Calculated properties

compound	space group	theory	result	experimental value
6H-rubidium magnesium fluoride	-	r²SCAN	electron effective mass in the ab plane 0.49 m_e; electron effective mass along c 0.48 m_e	-
C15H17N3O4S	P21	r2SCAN+rVV10	effective mass mn* for electrons 3° away from the a axis 45 m_e	-
tetragonal WOBr₄ (tungsten oxytetrabromide)	I4	r2SCAN+rVV10	electron effective mass in the ab plane 0.92 m_e; electron effective mass along c 5.7 m_e	-
monoclinic C₄H₈MnN₂O₆	C2/c	r2SCAN+U+rVV10	conduction-band effective mass along b 7.8 m_e; effective mass mn* for electrons 4° away from the a axis 7.9 m_e; electron mass 4° off the ab-plane normal 15 m_e	-
triclinic ordered K₀.₅Na₀.₅B₆H₆	P1	r²SCAN	electron effective mass along a direction 28° from [11̄1̄] 0.52 m_e; electron effective mass along a direction 8° from [11̄1] 0.55 m_e; electron effective mass along a direction 10° from [110] 0.59 m_e	-
Cs8H3Br4Cl	R-3m	r2SCAN+rVV10	electron effective mass in the ab plane 0.59 m_e; electron effective mass along c 0.77 m_e	-
rhombohedral AcCoH₆	R3̄m	r²SCAN	electron effective mass in the ab plane 0.66 m_e; electron effective mass along c 0.74 m_e	-
RaLaEuZnO5	Fmmm	r²SCAN	conduction-band effective mass along b 7.8 m_e; me* along a 29 m_e; electron effective mass along c 37 m_e	-
triclinic NbVF₆	P1̄	r2SCAN+U	electron effective mass m* along a direction tilted 10° from the reciprocal axis a* 7.1 m_e; electron effective mass at 32° from the c axis 7.9 m_e; electron mass 33° off the ab-plane normal 19 m_e	-
rhombohedral GaMo₄S₈	R3m	r²SCAN	electron effective mass in the ab plane 12 m_e; electron effective mass along c 7.3 m_e	-
rhombohedral TiVO₃	R3c	r2SCAN+U	electron effective mass in the ab plane 4.7 m_e; electron effective mass along c 3.6 m_e	-
monoclinic ZnInVCl₆	C2	r2SCAN+U+rVV10	electron effective mass along a direction 5° from [101] 0.97 m_e; electron effective mass along a direction 9° from [101̄] 5.5 m_e; conduction-band effective mass along b 5.5 m_e	-
monoclinic SrSn₂Br₆·5H₂O	C2/c	r2SCAN+rVV10	me* along a 1.1 m_e; conduction-band effective mass along b 1.3 m_e; electron effective mass perpendicular to the ab plane 30 m_e	-
P₄N₄Cl₈ (K form)	-	r2SCAN+rVV10	electron effective mass in the ab plane 1.5 m_e; electron effective mass along c 1.9 m_e	-
monoclinic Lu(SeO₃)F	P2₁/c	r²SCAN	electron effective mass m* along a direction tilted 10° from the reciprocal axis a* 1.0 m_e; conduction-band effective mass along b 1.7 m_e; electron effective mass at 10° from the c axis 3.6 m_e	-
Rb5O2Cl	I4/mcm	r2SCAN+rVV10	electron effective mass in the ab plane 0.44 m_e; electron effective mass along c 0.39 m_e	-
rhombohedral Tl₃Sc₃USe₈	R3̄m	r2SCAN+rVV10	electron effective mass in the ab plane 4.8 m_e	-
monoclinic CoSeO₃·H₂O	P2₁/c	r2SCAN+U+rVV10	conduction-band effective mass along b 25 m_e	-
tetragonal CaCo₂O₄	I4₁/a	r2SCAN+U	electron effective mass in the ab plane 2.7 m_e; electron effective mass along c 8.5 m_e	-
orthorhombic GeSCl₂	Pnna	r2SCAN+rVV10	conduction-band effective mass along b 0.60 m_e; me* along a 0.67 m_e; electron effective mass along c 0.76 m_e	-
rhombohedral RbTl₂AsBr₆	R3̄	r2SCAN+rVV10	electron effective mass in the ab plane 1.5 m_e; electron effective mass along c 1.1 m_e	-
monoclinic RbCuAu₂S₂	C2/m	r2SCAN+rVV10	conduction-band effective mass along b 0.23 m_e; electron effective mass along a direction 10° from [101] 0.44 m_e; electron effective mass along a direction 20° from [101̄] 1.1 m_e	-
orthorhombic InI₂F	Immm	r2SCAN+rVV10	electron effective mass along c 0.36 m_e; me* along a 0.42 m_e; conduction-band effective mass along b 0.72 m_e	-
Au3PoO6	C2/m	r²SCAN	conduction-band effective mass along b 0.27 m_e; electron effective mass along a direction 20° from [101] 0.87 m_e; electron effective mass along a direction 20° from [101̄] 4.9 m_e	-
K2AgCdCl5	Cmc21	r2SCAN+rVV10	me* along a 0.39 m_e; conduction-band effective mass along b 0.45 m_e; electron effective mass along c 0.49 m_e	-
PuF4	Fmmm	r2SCAN+rVV10	me* along a 6.4 m_e; conduction-band effective mass along b 7.4 m_e	-
Na2AlSi3O8(OH)	P-1	r²SCAN	electron effective mass along a direction 9° from [011] 0.50 m_e; electron effective mass m* along a direction tilted 11° from the reciprocal axis a* 0.51 m_e; electron effective mass along a direction 16° from [011̄] 0.52 m_e	-
trigonal Ni₁₅Ti₄O₂₄	P3̄m1	r2SCAN+U	electron effective mass in the ab plane 2.7 m_e	-
copper(I) bromide-IV	-	r2SCAN+rVV10	electron effective mass in the ab plane 0.26 m_e; electron effective mass along c 0.30 m_e	CuBr (F-43m): electron mass 0.21 m_e (quoted handbook value); CuBr (cubic (Td), F-43m): electron mass 0.25 m_e (single crystal)
monoclinic TlCrS₂	P2₁/m	r²SCAN	electron effective mass along a direction 16° from [101̄] 0.31 m_e; conduction-band effective mass along b 0.44 m_e; conduction-band effective mass along the [101] axis 0.70 m_e	-
BaCrF5	C2/c	r2SCAN+U	electron effective mass along c 0.72 m_e; conduction-band effective mass along b 38 m_e	-
monoclinic CaNb₂O₆ (calcium metaniobate)	C2/m	r²SCAN	conduction-band effective mass along b 0.63 m_e; electron effective mass m* along a direction tilted 3° from the reciprocal axis a* 1.9 m_e; electron effective mass at 3° from the c axis 6.4 m_e	-